B11 ZrAg: calculated and measured properties

### Lattice constant a
| source | value | notes |
|---|---|---|
| optB88-vdW | 3.489 Å | calculated |
| GGA-PBE | 3.495 Å | calculated |
| GGA-PBEsol | 3.445 Å | calculated |
| LAK | 3.543 Å | calculated |
| HSE | 3.465 Å | calculated |
| PBE0 | 3.49 Å | calculated |
| SCAN | 3.481 Å | calculated |
| rVV10 | 3.514 Å | calculated |
| OFR2 | 3.458 Å | calculated |
| r2SCAN+D4 | 3.471 Å | calculated |
| revTPSS | 3.453 Å | calculated |
| PBE+D3 | 3.449 Å | calculated |
| LDA | 3.416 Å | calculated |
| r²SCAN | 3.48 Å | calculated |
| measured | 3.47 Å | TiCu type (B11) |
| measured | 3.471 Å | B11 |

### Volume
| source | value | notes |
|---|---|---|
| PET-MAD (a learned potential that was trained on r2SCAN), at its own relaxed structure and not DFT's | 20.13 Å³/atom | calculated |
| GGA-PBE | 20.29 Å³/atom | calculated |
| HSE | 20.04 Å³/atom | calculated |
| r2SCAN-L | 20.22 Å³/atom | calculated |
| LDA | 18.86 Å³/atom | calculated |
| MACE-MPA-0 (a learned potential that was trained on PBE), at its own relaxed structure and not DFT's | 20.1 Å³/atom | calculated |
| PBE0 | 20.09 Å³/atom | calculated |
| PET-MAD-S 1.6 (machine-learned potential) | 20.13 Å³/atom | calculated |
| PET-OMAD-S (machine-learned potential) | 19.36 Å³/atom | calculated |
| GGA-PBEsol | 19.37 Å³/atom | calculated |
| rev-vdW-DF2 | 19.82 Å³/atom | calculated |
| r²SCAN | 20 Å³/atom | calculated |
| r2SCAN+SOC | 20 Å³/atom | calculated |
| r2SCAN+D4 | 19.86 Å³/atom | calculated |
| measured | 19.85 Å³/atom | diffraction |

### Lattice constant c
| source | value | notes |
|---|---|---|
| PBE0 | 6.6 Å | calculated |
| PBE+D3 | 6.545 Å | calculated |
| RPBE | 6.719 Å | calculated |
| r2SCAN+D4 | 6.592 Å | calculated |
| r2SCAN-L | 6.653 Å | calculated |
| r²SCAN | 6.606 Å | calculated |
| GGA-PBEsol | 6.529 Å | calculated |
| GGA-PBE | 6.643 Å | calculated |
| LDA | 6.449 Å | calculated |
| OFR2 | 6.569 Å | calculated |
| vdW-DF2 | 6.826 Å | calculated |
| LAK | 6.818 Å | calculated |
| HSE06+D3 | 6.494 Å | calculated |
| rev-vdW-DF2 | 6.574 Å | calculated |
| measured | 6.603 Å | diffraction |